{"formula": "zincblende SiGe", "case": "(110) facet, 17.8 Å film with H-terminated surfaces", "xc": "LDA", "electron affinity χ [eV]": 3.80}
{"formula": "SrZrO2", "sg": "R3m", "xc": "r2SCAN", "calculated lowest direct band-gap energy E_dir [eV]": 0.840}
{"formula": "VSeTe", "sg": "P-3m1", "case": "sheet, 2 layers", "xc": "rev-vdW-DF2", "calculated electronic band gap [eV]": 0.00}
{"formula": "body-centered cubic radium", "case": "(110) facet, 10.7 Å thick", "xc": "PBEsol", "surface energy γ [J/m2]": 0.31}
{"formula": "Li3Ga2", "sg": "R-3m", "case": "neutral C in an interstitial position (C_{i}), 35-atom host supercell, Ga-rich regime", "xc": "PBEsol", "remark": "doubtful", "defect formation energy [eV]": 3.06}
{"formula": "Cd2MgZnTe4", "sg": "I-4", "xc": "PBE", "formation enthalpy [eV per atom]": -0.56}
{"formula": "tapiolite iron(II) tantalate", "case": "(100) facet, 7.2 Å thick", "xc": "PBEsol", "magnetic moment [μB/atom]": 0.44}
{"formula": "Zr2Ni2In", "sg": "P4/mbm", "case": "(100) facet, 7.2 Å thick", "xc": "PBE", "average nearest-neighbour interatomic distance [angstrom]": 2.584, "geometric slab thickness excluding atomic radii [angstrom]": 5.596, "shortest interatomic contact [angstrom]": 2.492}
{"formula": "rhombohedral Sb", "sg": "R-3m", "case": "(0001) surface, 14.7 Å film", "xc": "PBEsol", "surface energy γ [J/m2]": 0.29}
{"formula": "Cu7Ni5Al4", "sg": "P-43m", "xc": "LDA", "density of electronic states g(E) within roughly 0.4 eV on either side of the Fermi level [states/eV per atom]": 0.434}
{"formula": "Sr2SeS", "sg": "P4/mmm", "xc": "r2SCAN+D3(BJ)", "average volume per atom [Å³/atom]": 28.8}
{"formula": "ZrAsBr", "case": "O substituting for Br in a sheet, 1 in 12", "xc": "LDA", "energy of substitution [eV]": -1.51}
{"formula": "Ga5PAs4", "sg": "Cm", "case": "Si dopant on an As site (Si_{As}) (site 1 of 2), 1 out of 12", "xc": "r2SCAN", "calculated widest DOS gap near the Fermi level EF [eV]": 1.121, "calculated HOMO-LUMO energy gap ΔEHL [eV]": 0.000, "measured": "undoped Ga5PAs4 (alloy, F-43m): band gap = 1.62 eV (300 K)"}
{"formula": "ScBC", "sg": "P6_3/mmc", "case": "neutral B vacancy (V_{B}), vs. pure elements, 24 atoms/cell", "xc": "LDA", "remark": "doubtful: it includes the strain energy of another functional's geometry", "defect formation energy [eV]": 2.83}
{"formula": "WC-type molybdenum phosphide", "xc": "PBEsol", "density of electronic states g(E) within roughly 0.2 eV on either side of the Fermi level [states/eV per atom]": 0.374, "average Fermi velocity [10⁵ m/s]": 6.441}
{"formula": "Ge2Sc2Se5", "sg": "P-3m1", "case": "free-standing 2D crystal, 2 layers thick", "xc": "HSE06", "calculated lowest direct band-gap energy E_dir [eV]": 1.272}
{"formula": "Mg2HgS2Se", "sg": "P3m1", "case": "Br dopant on a Se site (Br_{Se}), 1 out of 4", "xc": "TPSS", "remark": "doubtful: it includes the strain energy of another functional's geometry", "energy of substitution [eV]": 0.49}
{"formula": "InGa2AlSb4", "sg": "R3m", "case": "(11-20) surface, 11.0 Å film", "xc": "r2SCAN", "valence band maximum below the vacuum level [eV]": 4.81}
{"formula": "1T-tin(IV) sulfide", "case": "free-standing 2D crystal, 2 layers thick", "xc": "PBE0@PBE", "valence band maximum below the vacuum level [eV]": 7.65, "measured": "SnS2 (P-3m1): ionisation energy = 6.44 eV (single crystal, 300 K, slight surface contamination, possible band bending, XPS)"}
{"formula": "LuBa2Cu3O6", "sg": "P4/mmm", "xc": "r2SCAN+rVV10", "remark": "doubtful", "density of electronic states g(E) within roughly 0.4 eV on either side of the Fermi level [states/eV per atom]": 0.327}
{"formula": "Bi3SbSeSTe4", "case": "neutral Sb antisite on the Bi site (Sb_{Bi}) (next to 1 Se and 5 Te) in a sheet, cell size N_atoms = 20", "xc": "PBE", "remark": "doubtful", "valence band maximum below the vacuum level [eV]": 5.23}
{"formula": "hcp ruthenium metal", "sg": "P6_3/mmc", "case": "(10-10) facet, 11.6 Å thick", "xc": "AM05", "remark": "doubtful: it includes the strain energy of another functional's geometry", "surface energy γ [J/m2]": 3.54}
{"formula": "magnesia", "sg": "Fm-3m", "case": "(001) facet, 17.0 Å thick", "xc": "WC", "electron affinity χ [eV]": 1.60, "measured": "MgO (Fm-3m): electron affinity = 1 eV"}
{"formula": "CuGaOS", "sg": "P3m1", "xc": "PBEsol", "cell parameter a [angstrom]": 3.462, "cell parameter along the c axis [angstrom]": 5.709, "ρ_calc [g/cm³]": 5.083, "average nearest-neighbour interatomic distance [angstrom]": 2.100, "shortest interatomic contact [angstrom]": 2.053}